DFT results

GGA-PBEsol run on Ta1 Ti2 W5 [C2/m], +4.5% biaxial strain in the (001) plane (remark: without LO-TO splitting) finished: highest Γ-point phonon frequency = 292 cm⁻¹
r²SCAN run on O8 Pb1 Sn1 Sr1 Ti2 [Cm], on the lattice of SrCaTi2SnO8 (remark: without LO-TO splitting) finished: highest Γ-point phonon frequency = 688 cm⁻¹
PET-OMat-S (machine-learned potential) run on C1 Cu2 V2 [R-3m] (remark: without LO-TO splitting) finished: highest Γ-point phonon frequency = 737 cm⁻¹
GGA-PBEsol run on Br2 I1 Li1 [P63/mmc], +2% uniaxial strain along [1-100] (remark: without LO-TO splitting) finished: highest Γ-point phonon frequency = 254 cm⁻¹
r²SCAN run on Hg2 Mg1 S1 Se2 [P3m1] (remark: without LO-TO splitting) finished: highest Γ-point phonon frequency = 353 cm⁻¹
GGA-PBEsol run on Au1 Ga1 Hf1 [F-43m] (remark: without LO-TO splitting) finished: highest Γ-point phonon frequency = 175 cm⁻¹
rVV10 run on 1T-palladium diselenide, at 4 GPa (remark: without LO-TO splitting) finished: highest Γ-point phonon frequency = 215 cm⁻¹; vs expt.: PdSe2 (orthorhombic puckered pentagonal layered, Pbca) at ambient pressure: highest zone-centre phonon = 271.5 cm⁻¹ (300 K, Raman)
r²SCAN run on Al2CO [R-3m], +3% biaxial strain in the (11-20) plane, other dimensions held (remark: without LO-TO splitting) finished: highest Γ-point phonon frequency = 725 cm⁻¹
PET-OMAD-S (machine-learned potential) run on Br1 Cl2 H1 Rb4 [P2/m], +1% uniaxial strain along [100] (remark: without LO-TO splitting) finished: highest Γ-point phonon frequency = 454 cm⁻¹
SevenNet-l3i5 (machine-learned potential) run on Ba1 Bi1 Li1 [P4/nmm] (remark: without LO-TO splitting) finished: highest Γ-point phonon frequency = 292 cm⁻¹
r2SCAN+D3(BJ) run on H1 I1 O1 Zr1 [R-3m] (remark: without LO-TO splitting) finished: highest Γ-point phonon frequency = 1250 cm⁻¹
GGA-PBEsol run on Br1 O4 Sc3 [P4/mmm] (remark: without LO-TO splitting) finished: highest Γ-point phonon frequency = 604 cm⁻¹